MnCs2O2 [I4/mmm] by r²SCAN+rVV10 -> mean atomic volume 26.4 Å³/atom
Mn2NiLi3F12 [I41md] by r²SCAN+U (remark: the magnetic order is undecided) -> min(E_non-FM) − EFM -8 meV per magnetic atom
RhLi3H4 [Cmcm] by DFT-r2SCAN -> heat of formation -0.47 eV/atom
MgCuF4 [P21/c] by DFT-r2SCAN -> mass density 4.09 g/cm³, energy above the convex hull of competing phases 10 meV atom⁻¹, E_coh per atom 4.34 eV/atom
SnNbZr [P63/mmc] by DFT-r2SCAN -> mean atomic volume 20.5 Å³/atom
UFe2O6 [P21/c] by DFT-r2SCAN -> mean atomic volume 12.9 Å³/atom
silver mercury iodide [P-42m] by DFT-HSE06 -> computed bandgap energy 2.05 eV; vs expt.: Ag2HgI4 (I-4): band gap 2.45 eV (nanostructure, diffuse reflectance)
Zn3Cu3Cs2Se6 [R32] by r²SCAN+rVV10 -> heat of formation -0.76 eV/atom
Mn2RbF6 [Imma] by r²SCAN+U -> magnetization M 1.00 Bohr magnetons per atom
ScNiSr2O6 [Fm-3m] by r²SCAN+U -> maximum local moment m_max 0.17 μB, μ_0M_s 0.10 T, magnitude of the spin polarisation of the Fermi-level density of states 86 %, min(E_non-FM) − EFM 24 meV per magnetic atom
PtCrSb [F-43m] by DFT-PBE -> mass density 10.18 g/cm³, energy above the convex hull of competing phases 205 meV atom⁻¹, E_coh per atom 4.26 eV/atom, Fermi-level density of states 0.71 per eV per atom
1T-hafnium diselenide [P-3m1] by DFT-HSE06 -> computed lowest direct bandgap 2.26 eV; vs expt.: smallest direct gap 2.02 eV (1T, reflectivity)